Compound  Symmetry  Case  Method  Result  measured
Al3PAs2  P3m1  -  PBE  lattice parameter a 3.999 Å; lattice constant c 9.798 Å; crystallographic density D_x 3.204 g cm⁻³; average nearest-neighbor distance 2.431 Å  -
ordered W0.6Mo0.4C  Cm  (100) biaxial strain, ε = -1.5%  PBEsol  lattice parameter a 7.603 Å; lattice constant b 2.856 Å; lattice constant c 9.692 Å; crystallographic density D_x 13.28 g cm⁻³; average nearest-neighbor distance 2.155 Å; min. Mo–1NN distance 2.157 Å  -
Heusler Co2MnGa  Fm-3m  -  PBE  lattice parameter a 5.716 Å; crystallographic density D_x 8.626 g cm⁻³; average nearest-neighbor distance 2.475 Å  a = 5.764 Å (X-ray diffraction)
ordered Ga0.75Al0.25P  Amm2  3 GPa  PBEsol  lattice parameter a 3.810 Å; lattice constant b 7.619 Å; lattice constant c 10.77 Å; crystallographic density D_x 3.826 g cm⁻³; average nearest-neighbor distance 2.331 Å; min. P–1NN distance 2.330 Å  -